Computed values

Task: estimate the PBE result for TiPd2Zn in P4/mmm.
Answer: energy of formation -0.54 eV per atom

Task: estimate the PBE result for RhCuAl2 in No. 123.
Answer: bulk modulus 152 GPa

Q: What does LDA give for TaNb2B2 in No. 127?
A: The theoretical band gap is 0.00 eV.

Q: What does optB88-vdW give for Sn4SSe2Te in No. 6?
A: The theoretical smallest direct gap is 0.884 eV.

Task: estimate the r2SCAN result for a two-dimensional (2D) nanosheet of PbS.
Answer: theoretical band gap 1.96 eV

Task: estimate the PET-OMat-S (machine-learned potential) result for PtCuAl in P3m1.
Answer: lowest optical phonon at the zone centre (negative if imaginary) 87.02 cm⁻¹

Task: estimate the RPBE result for Hg2ZnCd3SSe5 in P3m1.
Answer: energy of formation -0.53 eV per atom

Task: estimate the PBEsol result for YPaO4 in I41/amd.
Answer: mean electron mass 2.06 electron masses

Task: estimate the LAK result for WMo2N3 in P-3m1 (-0.8% biaxial strain in the (0001) plane).
Answer: density of states within about 0.4 eV of the Fermi level 0.440 states/eV per atom

Q: What does LDA give for Hf3Zr2S3Se7 in No. 156 (remark: doubtful: it includes the strain energy of another functional's geometry)?
A: The energy of formation is -1.51 eV per atom.

Q: What does MACE-MPA-0 (machine-learned potential) give for TiS2 in No. 137 (4 GPa) (remark: doubtful)?
A: The volume is 17.0 Å³ per atom.
Measurements on TiS2 (C2/m) at ambient pressure find a volume of 39.12 Å³/atom (diffraction).

Task: estimate the PET-OMat-S (machine-learned potential) result for PbSnSe2 in No. 166 (+3.6% uniaxial strain parallel to [11-20]).
Answer: volume 29.2 Å³ per atom

Task: estimate the PBE result for FeNi in No. 221.
Answer: lattice constant a 2.858 Å, density 8.149 g/cm³, mean distance to the nearest neighbour 2.475 Å and shortest distance from Ni to another atom 2.475 Å
Experiment gives FeNi (tetrataenite, P4/mmm) a density of 8.28 g/cm³.

Q: What does PBE give for SiO2 in No. 82 (+1.5% biaxial (110) strain at constant perpendicular cell length)?
A: The theoretical smallest direct gap is 5.524 eV.
Experimentally, unstrained SiO2 (P42/mnm) has an optical gap of 8.75 eV (single crystal, 290 K, optical absorption threshold).

Q: What does HSE03 give for GaAs in No. 216 (same cell size and shape as GaP)?
A: The theoretical band gap is 1.68 eV.
When unstrained GaAs (F-43m) is measured, the band gap is 1.42 eV (300 K, bulk).

Q: What does PW91 give for CrMn2GaN in No. 25 (remark: doubtful: it includes the strain energy of another functional's geometry)?
A: The energy of formation is -0.27 eV per atom.